First-principles data

Formula & Space group & System & Functional & Remark & Result & observed \\
\hline
Co$_{3}$IrGa$_{4}$ & Pmmm & - & DFT (PBEsol) & - & density of electronic states g(E) within roughly 0.4 eV on either side of the Fermi level 0.534 states/eV per atom; spin polarization near E$_{F}$ 6.51 %; Hill-averaged shear modulus G$_{H}$ 67.84 GPa; VRH-averaged elastic modulus E 183.6 GPa; Γ-point frequency of the computational cell's topmost phonon branch 280.6 1/cm; largest single-site spin moment (m$_{max}$) 0.224 Bohr magnetons & - \\
ScPt$_{5}$ & P6/mmm & - & SCAN & - & density of electronic states g(E) within roughly 0.4 eV on either side of the Fermi level 0.676 states/eV per atom & - \\
carlfriesite (CaTe$_{3}$O$_{8}$) & - & - & DFT (PBEsol) & - & formation energy per atom -1.50 eV atom⁻¹ & - \\
CsYbS2 & R-3m & - & HSE12s & 4f levels left out & theoretical electronic band gap 3.03 eV & - \\
alpha-MoO3 & Pnma & Fe substituting for Mo, 12.5% Fe & EV93 & doubtful & theoretical widest gap in the density of states around E$_{F}$ 0.502 eV & undoped MoO3 (Pnma): band gap 2.8 eV (powder, diffuse reflectance) \\
CuZrI$_{6}$ & C2 & - & r2SCAN+rVV10 & - & largest single-site spin moment (m$_{max}$) 0.351 Bohr magnetons & - \\
CdI2-type SiS$_{2}$ & P$\bar{3}$m1 & iron-on-silicon substitution (Fe$_{Si}$), 1 out of 9 & HSE06+D3(BJ) & doubtful & theoretical widest gap in the density of states around E$_{F}$ 1.425 eV & - \\
Co$_{5}$Ni$_{3}$Cu$_{2}$ & Pm & neutral antisite nickel on the copper sublattice (Ni$_{Cu}$) (next to 8 Co, 2 Cu and 2 Ni), 40 atoms per supercell, pure elements as reference & SevenNet-l3i5 (machine-learned potential) & - & formation energy E$_{f}$ -0.23 eV & - \\